Simulation summary

DFT-r2SCAN gives PtCu3Zn4 (I4/mmm) a mean atomic volume of 13 Å^3/atom.
DFT-r2SCAN gives Cr2UO6 (P-31m) a mean atomic volume of 11 Å^3/atom. Measurements on it find a volume of 11.07 Å³/atom (diffraction).
DFT-PBE predicts that Be3SeBr4 (I212121) has a mean atomic volume of 27 Å^3/atom.
DFT-r2SCAN gives MgAl2ZrN4 (I-4) a mean atomic volume of 12 Å^3/atom.
r2SCAN+rVV10 predicts that Ba2CrRuO6 (Fm-3m) has a mean atomic volume of 12 Å^3/atom.
DFT-r2SCAN gives La3Rh3Sb4 (I-43d) a mean atomic volume of 25 Å^3/atom.
DFT-r2SCAN gives CrZnSbTe (P3m1) a mean atomic volume of 25 Å^3/atom.
r2SCAN+rVV10 gives KInSn2S6 (Cm) a mean atomic volume of 27 Å^3/atom.
DFT-r2SCAN predicts that Pd2Au7In3 (P4/mmm) has a mean atomic volume of 18 Å^3/atom.
r2SCAN+rVV10 predicts that LaRuAsO (P4/nmm) has a mean atomic volume of 18 Å^3/atom.
r2SCAN+rVV10 gives rock-salt zirconium monosulfide (Fm-3m) a mean atomic volume of 18 Å^3/atom. In the lab, ZrS (P4/nmm) shows a volume of 19.88 Å³/atom (diffraction).
DFT-r2SCAN gives MnCo5Be2 (R-3m) a mean atomic volume of 10 Å^3/atom.